First-principles data

Task: estimate the r²SCAN result for orthorhombic CrO4W (space group Cmmm).
Answer: volumetric mass density 7.92 g/cm³, energy above the convex hull of competing phases 42 meV per atom and cohesive energy per atom 6.11 eV per atom

Q: What does r²SCAN+rVV10 give for monoclinic Se4V3 (space group C2/m)?
A: The net magnetization is 0.0 μB per atom.

Task: estimate the r²SCAN result for ScMo2O6 (space group P42/mnm).
Answer: K0 232 GPa

Q: What does r²SCAN+rVV10 give for tetragonal AsS3Sc4 (space group I4/mmm)?
A: The K0 is 104 GPa.

Q: What does r²SCAN give for Zr6FeSb2 (space group P-62m)?
A: The net magnetization is 0.0 μB per atom.

Task: estimate the r²SCAN result for triclinic Li2S3Sb (space group P-1).
Answer: K0 18 GPa

Q: What does r²SCAN+rVV10 give for hexagonal Cs2Te2 (space group P6_3/mmc)?
A: The modulus of elasticity in shear is 5.1 GPa and the tensile modulus is 13.2 GPa.

Task: estimate the r²SCAN result for the (321) surface plane of tetragonal MnNb8 (space group I4/mmm).
Answer: vacuum work function 3.8 eV

Task: estimate the r²SCAN+rVV10 result for SiAsS (space group C2/m).
Answer: net magnetization 0.0 μB per atom

Q: What does r²SCAN give for the (010) surface plane of orthorhombic Ba2Nb2O7 (space group Cmcm)?
A: The E_surf is 0.3 J m-2.

Q: What does r²SCAN+rVV10 give for tetragonal Ga4GeSb2Se (space group I-42m)?
A: The modulus of elasticity in shear is 35 GPa and the tensile modulus is 87 GPa.

Task: estimate the r²SCAN result for monoclinic Na4P2S6 (space group C2/m).
Answer: atomic volume 23 A^3/atom

Task: estimate the G0W0 with spin-orbit coupling result for monoclinic AgHfRbTe3 (space group P2_1/m).
Answer: calculated energy gap 0.9 eV

Task: estimate the r²SCAN, quasi-harmonic to first order result for tetragonal Co3Fe13 (space group P4/mmm).
Answer: mean linear thermal expansion coefficient at room temperature from r2SCAN 10.9 ppm/°C, average linear thermal expansion coefficient from 300 to 1000 K calculated with r2SCAN 12.0 ppm/°C, average Grüneisen parameter at room temperature (r2SCAN) 1.83 and r2SCAN thermal pressure coefficient at room temperature 5.98 MPa/K

Task: estimate the r²SCAN+rVV10 result for orthorhombic Ca2LaSiSn (space group Cmcm) (without spin polarization).
Answer: ΔEf -0.6 eV per atom

Task: estimate the r²SCAN result for hexagonal MnSn4Ti (space group P6_222).
Answer: atomic volume 22 A^3/atom

Task: estimate the r²SCAN result for tetragonal Bi2CaOTi2 (space group P4/mmm).
Answer: net magnetization 0.0 μB per atom

Task: estimate the r²SCAN result for cubic V3Zn (space group Pm-3n).
Answer: modulus of elasticity in shear 64 GPa and tensile modulus 166 GPa

Task: estimate the r²SCAN result for Mg3Hg (space group P63/mmc).
Answer: atomic volume 21 A^3/atom
In the lab, it shows a volume of 22.16 Å³/atom (diffraction).

Q: What does diffusion Monte Carlo on cohesion (with LDA's fixed nodes) give for tetragonal Al2Se2Te (space group I4_1md)?
A: The DMC atomization energy per atom is 3.84 eV per atom.

Task: estimate the r²SCAN result for Ca2PbSiN4 (space group I-42m).
Answer: net magnetization 0.0 μB per atom

Q: What does derived from AFQMC on cohesion (with the RPA's size correction) give for α-O8P2Sr3 (space group R-3m)?
A: The correlation energy contribution to cohesion is 1.96 eV per atom.

Q: What does r²SCAN+rVV10 give for rhombohedral Sn2Te3 (space group R-3m)?
A: The volumetric mass density is 6.47 g/cm³, the energy above the convex hull of competing phases is -1 meV per atom, the cohesive energy per atom is 3.09 eV per atom and the electronic DOS g(EF) is 0.45 per eV per atom.

Task: estimate the r²SCAN+rVV10 result for monoclinic ordered TlTe0.25Se0.75 (space group C2/c).
Answer: ΔEf -0.3 eV per atom